| crystal | symmetry | observed | functional | remark | volume per atom [Å³ per atom] |
|---|---|---|---|---|---|
| La2NiTiO6 | P21/c | - | MACE-MPA-0+D3(BJ) (machine-learned potential) | - | 12.2 |
| Cu6ZnO8 | Fm-3m | - | MACE-MPA-0 (machine-learned potential) | - | 12.8 |
| TaWCr2 | Fm-3m, #225 | - | MACE-MPA-0 (machine-learned potential) | - | 14.4 |
| Mo2Sb3 | C2/m, #12 | - | SOGGA | - | 20.3 |
| Sc6BiSe3 | P2_1/m, #11 | - | DFT (PBEsol) | - | 21.9 |
| ordered MoS0.5Te1.5 | Pmn2_1, #31 | - | r²SCAN+rVV10+SOC | - | 23.9 |
| PtB | P-3m1 | PtB (P63/mmc): volume 9.91 Å³/atom (diffraction) | r²SCAN+SOC | - | 11.6 |
| Fe2Co2Ni | I4mm, #107 | - | PET-OMat-S (machine-learned potential) | - | 11.2 |
| CuGa2AsTe2 | F222, #22 | - | PET-OMAD-S+D3(BJ) (machine-learned potential) | - | 24.6 |
| ordered Ga0.8Al0.2As0.8Sb0.2 | R3m, #160 | - | SevenNet-l3i5 (machine-learned potential) | - | 24.9 |
| MoCo2Al | P4/mmm, #123 | - | EAM (force field) | doubtful: it relaxed to a cell whose proportions differ from the given one's by over 8% | 13.6 |
| Al3Ga3N2P3As | Cm, #8 | - | PET-OMat-S+D3(BJ) (machine-learned potential) | - | 17.0 |
| Mn3CrCo4Ge4 | C2/m, #12 | - | DFT (PBEsol) | - | 11.8 |
| BaSeAs2O8 | C2/m, #12 | - | SevenNet-0 (machine-learned potential) | - | 15.7 |
| PuPd2Si2 | I4/mmm, #139 | - | MACE-MPA-0 (machine-learned potential) | not the ground state | 17.4 |
| CaMg2Ag4 | I4/mmm, #139 | - | PET-OMat-S (machine-learned potential) | - | 20.9 |
| HfPt6Al | P4/mmm, #123 | - | r2SCAN meta-GGA | - | 15.4 |
| ordered Mg0.25Zn0.75Se0.25Te0.75 | Cm, #8 | - | r2SCAN meta-GGA | - | 28.2 |
| rock-salt CdTe | Fm-3m | CdTe (F-43m): volume 34.01 Å³/atom (diffraction) | DFT (PBEsol) | - | 27.1 |
| Ti2CSb | R-3m, #166 | - | SevenNet-l3i5 (machine-learned potential) | - | 15.1 |
| B2CSe | I-42d, #122 | - | MACE-MPA-0 (machine-learned potential) | - | 10.2 |
| ordered Mg0.5Zn0.5S0.5Se0.5 | P6_3mc, #186 | - | HSE06 hybrid DFT | - | 22.9 |
| Li2SrSe2 | P-3m1 | - | SG4 | - | 22.5 |
| Cs2SeO4 | Fmmm, #69 | Cs2SeO4 (Pnma): volume 21.58 Å³/atom (diffraction) | r2SCAN meta-GGA | - | 17.4 |
| InSb2Te3Se | Pm, #6 | - | rev-vdW-DF2 | - | 30.5 |
| Cr8Co | I4/mmm | - | MEAM (force field) | - | 11.7 |
| Sc6CoNiIn4 | I4/mmm, #139 | - | DFT (PBEsol) | - | 19.4 |
| CrRu5Al4 | P4/mmm, #123 | - | DFT (PBEsol) | - | 13.0 |
| HfZr4In | P2/m, #10 | - | HSE06 hybrid DFT | - | 22.7 |
| Ba2TbNbO6 | I4/m, #87 | volume 15.19 Å³/atom (diffraction) | r2SCAN meta-GGA | - | 15.2 |
| IrP2 | P21/c | - | r2SCAN meta-GGA | - | 15.3 |
| Ag7In3 | C2/m, #12 | - | r²SCAN+D3(BJ)-ATM | - | 18.4 |